First-principles data

formula  space group  case  method  remark  m$_{e}$* [m0]  measured
hexagonal La$_{2}$O$_{2}$S  -  -  r²SCAN  -  0.97  -
SiGe  #187  -  r²SCAN  -  0.40  -
wurtzite ZnO  P63mc  -  PBE+D3(BJ)  -  0.16  electron mass 0.24 mₑ
cubic CeO$_{2}$  -  +0.75% biaxial strain in the (001) plane  WC  doubtful  3.35  -
rock-salt CaO  Fm-3m  +0.8% uniaxial strain along [111]  LDA  -  0.55  unstrained CaO (phase not stated): electron mass 0.68 m_e (700 to 800 K, polaron, Hall mobility)
YIn$_{2}$Cu$_{3}$O$_{6}$  #12  -  PBEsol+U  -  0.54  -
β-SrCN$_{2}$  #166  -  PBEsol  -  0.58  -
AlSb  #216  -  PBEsol  -  0.34  electron mass 0.3 m_e (optical)
InScN$_{2}$  #156  -  PBE  -  0.21  -
B6O  R-3m  -3% biaxial strain in the (0001) plane  PBE+D3  -  0.34  -
KLaTe$_{2}$  #166  -  rSCAN  -  0.58  -
Y$_{2}$InN$_{3}$  #164  on the lattice of Sc2InN3  PBEsol  -  0.39  -
cubic BAs  #216  +1.6% biaxial strain in the (111) plane, other dimensions held  MS2  -  0.30  -
Rb$_{3}$VO$_{8}$  #121  -  LDA  -  2.74  -
sphalerite ZnSe  -  -0.75% biaxial strain in the (001) plane  PBE  -  0.09  unstrained ZnSe (cubic, F-43m): electron mass 0.16 m_e
chalcopyrite-type LiPN$_{2}$  -  at 20 GPa  r²SCAN  -  0.41  -
Li$_{2}$PdO$_{2}$  #71  -1.5% uniaxial strain along [010]  LAK  -  0.95  -
K$_{2}$HF  #123  -  PBE  -  0.74  -
KAsS2  R-3m  -  PBE  -  0.22  -
2H-AlN  -  +1% biaxial strain in the (0001) plane  WC  -  0.29  -
InAl$_{2}$BN$_{4}$  #111  -1% uniaxial strain along [001]  GLLB-SC  -  0.28  -
Ga$_{2}$AlN$_{3}$  #156  -  PBE  -  0.19  -
AlBP$_{2}$  #156  +0.5% biaxial strain in the (11-20) plane  r²SCAN  -  0.29  -
ZnSiN$_{2}$  #156  -  PBEsol+U  -  0.27  -
zinc blende ZnS  -  -  PBE+SOC  -  0.16  electron mass 0.34 m_e (zincblende, average mass at zone centre)
cubic AlAs  -  at 1 GPa  rVV10  -  0.32  AlAs (F-43m) at ambient pressure: electron mass 0.71 m_e (low temperature)
B1 MgSe  -  +1.5% uniaxial strain along [110]  r²SCAN  -  0.30  -
NaCl-type LiBr  -  -  PBEsol  -  0.34  -
cubic Na$_{3}$Sb  #225  -  PBEsol  -  0.05  -
Sc$_{2}$InN$_{3}$  #139  +0.75% biaxial strain in the (001) plane  r²SCAN+rVV10  -  0.34  -
CdZnTe2  P-4m2  -  LDA  -  0.07  -
CaMg$_{2}$Sb$_{2}$  #164  at 3 GPa  PBEsol+D3  -  0.30  -